Calculated properties

DFT (r2SCAN) gives tetragonal Co2 Sb2 Ti1 V1 (P-4m2) an atomic volume of 16.5 Å³ per atom.

GFN1-xTB (tight binding) predicts that tetragonal Ga1 In1 N2 (P-4m2) (biaxial ε∥ = +2%, (100) plane) has an atomic volume of 15.2 Å³ per atom.

PET-OMAD-S (machine-learned potential) predicts that rhombohedral C4 Ta1 Ti2 W1 (R3m) has an atomic volume of 10.2 Å³ per atom.

BEEF-vdW predicts that cubic antiperovskite Sr3GeO (Pm-3m) has an atomic volume of 26.6 Å³ per atom. Measurements on Sr3GeO (Pnma) find a volume of 25.73 Å³/atom (diffraction).

hybrid DFT (HSE06) predicts that MgZn3S4 (R3m) has an atomic volume of 20.6 Å³ per atom.

DFT (r2SCAN) gives hexagonal Hf2 In1 N1 (P63/mmc) an atomic volume of 16.7 Å³ per atom.

PET-MAD-S 1.6 (machine-learned potential) gives MoC (Cmcm) an atomic volume of 11.3 Å³ per atom.

DFT (r2SCAN) predicts that Zr3B4 (Immm) has an atomic volume of 12.1 Å³ per atom.